formula  symmetry  system  experimental value  theory  calculated band gap [eV]
zincblende MgTe  -  +2.4% uniaxial strain parallel to [001]  unstrained MgTe (F-43m): band gap 3.6 eV  mBJ  3.42
BiSc3Se4Te2  Cm, no. 8  -  -  DFT-LDA  0.63
TiCoAl  I4mm  -1.5% uniaxial strain along [001], other dimensions held  -  HISS  0.00
HfMoTi2  Immm, no. 71  -  -  hybrid DFT (HSE06)  0.00
AuMgPtSc  F-43m, no. 216  -  -  HISS  0.00
Zn2GeO4  I-42m  on the lattice of Zn2SiO4  unstrained Zn2GeO4 (R-3): band gap 4.68 eV  r²SCAN+D3(BJ)-ATM  2.78
Ag4FH3  I4/mmm, no. 139  -  -  DFT (PBEsol)  0.00
NiSe  P42/mmc, no. 131  -  -  AM05  0.00
Ba2InAl3  Cm  -  -  hybrid DFT (HSE06)  0.00
Ga2In5Sb7  I-4m2, no. 119  -  -  hybrid DFT (HSE06)  0.29
L12-ordered NiPt3  -  -  -  r²SCAN+SOC  0.00
Al3AsGaSb3  P3m1, no. 156  +2.4% strain along the [0001] axis, no transverse cell relaxation  -  revM06  1.59